First-principles data

formula	symmetry	system	measured	functional	volume [Å³/atom]
gamma-HMnO2	P21/c, #14	-	volume = 8.45 Å³/atom (diffraction)	r²SCAN	8.4
CuInSe2	P3m1	+2% biaxial strain in the (0001) plane	unstrained CuInSe2 (I-42d): volume = 24.29 Å³/atom (diffraction)	PBEsol	24.7
Ti3InN4	Pm-3m, #221	-	-	r²SCAN	10.4
Sc2GaAlO6	Cm, #8	-3% [010] uniaxial strain	-	r²SCAN+D3(BJ)-ATM	10.7
CdI2-type PdTe2	-	-	volume = 23.90 Å³/atom (113 K, diffraction)	r²SCAN	25.1
MnFe7	Cmmm, #65	-0.5% biaxial strain parallel to (010)	-	PBEsol	10.7
Ga2AsBi	P3m1, #156	-	-	PBE	28.5
β-Fe2PO5	I41/amd	+0.8% uniaxial strain along [001]	unstrained Fe2PO5 (I41/amd): volume = 11.13 Å³/atom (17 K, diffraction)	MACE-MPA-0 (machine-learned potential)	11.7
KF	Fm-3m	+1% uniaxial strain along [111]	unstrained KF (Fm-3m): volume = 19.11 Å³/atom (diffraction)	PBEsol	18.8
ZnSe	P63mc	-	ZnSe (F-43m): volume = 22.55 Å³/atom (diffraction)	r²SCAN	22.7
LaGdO3	P3m1, #156	-1% biaxial strain parallel to (0001)	-	MACE-MPA-0 (machine-learned potential)	15.4
rocksalt YN	-	-	volume = 14.50 Å³/atom (diffraction)	PBE	14.7